Crystal; Symmetry; Case; Theory; Remark; Result; expt.
GeMn3Y2; #166; (0001) surface plane; r2SCAN; -; WF 2.84 eV; -
Mg2(CH2O2N)(BO3); #40; -; r2SCAN; -; V/N 13.2 Å³/atom; -
As4Te4; P21/c; -; an optimally tuned hybrid (PBE-based); -; "tuned short-range Fock exchange fraction α 25.5 %; quadratic spread of the Wannier function used to tune the functional 3.75 Å²"; -
Ga4MnPt; #166; -; r2SCAN; -; magnetic moment per atom 0.00 μ_B/atom; -
Ge2N7Ti4; #166; -; r2SCAN; -; magnetic moment per atom 0.00 μ_B/atom; -
rock-salt cadmium monosulfide; -; -; r2SCAN; -; "modulus of rigidity 39 GPa; Young's modulus 100 GPa"; "CdS (P63mc): Young's modulus 45 GPa; CdS (hexagonal, P63mc): shear modulus 15 GPa (293 K, polycrystal average from single-crystal data)"
Ge2N2O; #9; -; r2SCAN; -; V/N 13.5 Å³/atom; Ge2N2O (Cmc21): volume 13.68 Å³/atom (diffraction)
Co2MnP; #225; -; r2SCAN; -; "crystal density 7.78 g/cc; signed distance to the hull of all other phases (positive above) 149 meV atom⁻¹; cohesive energy Ec 4.33 eV atom⁻¹; density of states at the Fermi level 0.23 per eV per atom"; -
Cr5Ge; P4/nmm; no spin; r2SCAN; -; "crystal density 7.89 g/cc; cohesive energy Ec 3.32 eV atom⁻¹; density of states at the Fermi level 0.829 per eV per atom"; -
ErNi2ScO5; Pmc21; -; r²SCAN+U; -; ΔHf -2.46 eV atom⁻¹; -
Al2MnO2Ru3Zr6; #166; -; r2SCAN; -; theoretical bandgap 0.00 eV; -
CoRu3; #164; -; r2SCAN; -; "crystal density 11.62 g/cc; signed distance to the hull of all other phases (positive above) 61 meV atom⁻¹; cohesive energy Ec 5.84 eV atom⁻¹; density of states at the Fermi level 0.85 per eV per atom"; -
CrS4Zn2; #8; -; r²SCAN+rVV10; -; ΔHf -0.89 eV atom⁻¹; -
CCr2Os; #166; -; r2SCAN; -; magnetic moment per atom 0.00 μ_B/atom; -
LiZnIn3Bi4; P3m1; -; r²SCAN+rVV10; -; ΔHf -0.03 eV atom⁻¹; -
ordered AgIn0.5Al0.5O2; #12; -; r2SCAN; -; V/N 12.8 Å³/atom; -
Er8Mn7O24; #2; -; r²SCAN+U; -; "modulus of rigidity 79 GPa; Young's modulus 207 GPa"; -
C2F2Ge5; #2; -; r²SCAN+rVV10; -; ΔHf -0.66 eV atom⁻¹; -
FeMn5Si2Ti4; #10; double counting: fixed, bands: pbesol, kelvin: 600; PBEsol+DMFT at 600 K with a fixed double counting; -; proportion of states on the magnetic ions at the poorer edge of the DMFT band gap, defined as 0 if the gap is absent or set by a broad band 0.00 %; -
ruthenium(VI) oxide; #167; double counting: following, bands: r2scan, kelvin: 600; r²SCAN+DMFT at 600 K; -; proportion of states on the magnetic ions at the poorer edge of the DMFT band gap, defined as 0 if the gap is absent or set by a broad band 0.00 %; -
Ca2CoO4; #70; -; r2SCAN; -; "largest local moment 2.96 Bohr magnetons; saturation magnetization 0.00 T; energy of the lowest non-ferromagnetic order relative to the ferromagnetic state -36 meV per magnetic atom"; -
N13Ti7V6; #148; -; r2SCAN; -; ΔHf -1.64 eV atom⁻¹; -
AgTaSb2Te6; P-3; -; r²SCAN+rVV10; the magnetic order is undecided; magnetic moment per atom 0.00 μ_B/atom; -
InSi; P-3m1; -; r2SCAN; -; density of states at the Fermi level 0.20 per eV per atom; -